With r2SCAN, we obtain for the triclinic Ag1 Ni3 Pd2(0 0 1) surface in P-1, #2 a γ_surf of 1.25 J m⁻².

Calculations on NaLi3Mg4Sb4O16 in C2 with a hybrid's calculation of manganese's light (HSE06 ΔSCF on r2SCAN+U's structure, scaled to measurement) yield a Mn²⁺ emission energy of 2.46 eV.

With r2SCAN+D4, we obtain for the trigonal Cd1 Te3(01-12) surface in P-3m1, #164 (remark: perhaps lowered by a distortion) a γ_surf of 0.04 J m⁻².

With r2SCAN, we obtain for orthorhombic B6 Mg2 Ni1 in Pbam, #55 (remark: the magnetic order is undecided) a maximum local moment m_max of 0.35 Bohr magnetons, a spontaneous magnetization of 0.00 T, a spin polarization ratio at the Fermi energy (absolute value) of 0.00 % and a min(E_non-FM) − E_FM of -1 meV per magnetic atom.

Calculations on rhombohedral B2 La1 O6 Y1 in R-3, #148 with r2SCAN yield a formation energy from the elements of -3.32 eV atom⁻¹.

Calculations on Na2HgF4 in Fd-3m with r2SCAN+rVV10 yield an electron effective mass for density of states calculations of 0.67 m0, a hole density-of-states effective mass of 10.81 m0, a smallest splitting between the lowest and next conduction bands near the conduction band minimum of 2.14 eV, an electron effective mass in the lightest direction of 0.68 m0, an electron effective mass in the heaviest direction of 0.68 m0 and a splitting between the spin-up and spin-down conduction band minima of 0.00 eV.

With HSE06, we obtain for triclinic Gd1 Ge39 S7 Sb1 Se32 in P1, #1 a calculated energy band gap of 1.56 eV.

With r2SCAN, we obtain for AlP in Pbca a magnetic moment of 0.00 μB per atom.

Calculations on the tetragonal B1 Fe4 Sn2(1 1 0) surface in I4/mcm, #140 with r2SCAN yield a γ_surf of 0.83 J m⁻².

Calculations on orthorhombic Ba2 Co1 O6 Sb1 in Amm2, #38 with r2SCAN+U yield a shear elastic modulus of 62 GPa and a Young's modulus of elasticity of 159 GPa.

Calculations on hexagonal Ba1 O3 Pd1 in P6_3/mmc, #194 with r2SCAN yield a calculated energy band gap of 0.39 eV.

Calculations on tetragonal Ga2 Ge1 Ru2 in I4mm, #107 with r2SCAN yield a calculated density of 9.89 g/cm^3, an E_coh of 4.74 eV atom⁻¹ and a DOS at E_F of 0.197 per eV per atom.

Calculations on the (0001) surface of Sc2Ta3Hg2C4 in P63/mmc with r2SCAN yield a vacuum work function of 4.31 eV.

Calculations on the (20-21) surface of Ta3IrAl2 in P6/mmm with r2SCAN yield a γ_surf of 2.36 J m⁻².

With r2SCAN+rVV10, we obtain for triclinic Ge10 Sb1 Sc3 Te16 in P-1, #2 a volume of 28.2 Å^3/atom.

With r2SCAN+rVV10, we obtain for BaMo3Te3 in P63/m a bulk modulus K of 56 GPa.

Calculations on the chalcopyrite-type ZGP(1 1 0) surface with r2SCAN+rVV10 yield a γ_surf of 1.04 J m⁻².

With r2SCAN+U, we obtain for the monoclinic mercuric chromate(0 0 1) surface in P2_1/c, #14 an energy change upon H2O adsorption on a metal or metalloid ion of -0.73 eV, an energy change upon NH3 adsorption on a metal or metalloid ion of -1.05 eV and a ΔΔE_ads(H2O − NH3) at a metal/metalloid ion site of 0.32 eV.

With r2SCAN+rVV10, we obtain for 2H-tungsten diselenide in P6_3/mmc, #194 a bulk modulus K of 52 GPa. In experiments on it, the bulk modulus is 72 GPa.

Calculations on orthorhombic Cd2 S4 Si1 in Pnma, #62 with r2SCAN+rVV10 yield a volume of 21.8 Å^3/atom.

Calculations on monoclinic Be2 Mg1 O8 P2 in P2_1/c, #14 with r2SCAN yield a volume of 10.0 Å^3/atom.

Calculations on NaTaPd5 in P4/mmm with r2SCAN yield a magnetic moment of 0.00 μB per atom.

With r2SCAN, we obtain for rhombohedral Se1 Te2 Tm2 in R-3m, #166 (remark: 4f moments left out) a magnetic moment of 0.00 μB per atom.

Calculations on cubic Ca1 Na2 Si1 in F-43m, #216 with r2SCAN yield a magnetic moment of 0.00 μB per atom.

With HSE06, we obtain for orthorhombic Cs2 Hf1 O3 in Cmcm, #63 a volume of 21.7 Å^3/atom.

Calculations on hexagonal As1 C2 Cr2 Ta1 in P6_3/mmc, #194 with r2SCAN yield a magnetic moment of 0.69 μB per atom.

Calculations on the cubic As3 Bi1 Ga4(1 1 1) surface in P-43m, #215 with r2SCAN+rVV10 yield a γ_surf of 0.83 J m⁻².

Calculations on hexagonal Ga1 Ir1 Mg2 in P6_3/mmc, #194 with r2SCAN yield a magnetic moment of 0.00 μB per atom.

Calculations on VSbO5 in Pnna with r2SCAN yield a bulk modulus K of 60 GPa.

With r2SCAN, we obtain for hexagonal Cr3 Si1 Te3 in P6_3/m, #176 a shear elastic modulus of 25 GPa and a Young's modulus of elasticity of 63 GPa.

With r2SCAN, we obtain for monoclinic Pd1 Te8 Ti4 in C2/m, #12 a volume of 26.0 Å^3/atom.

Calculations on tetragonal spinel zinc germanate with r2SCAN+rVV10, averaged at 300 K yield an average hole effective mass of 2.17 m0.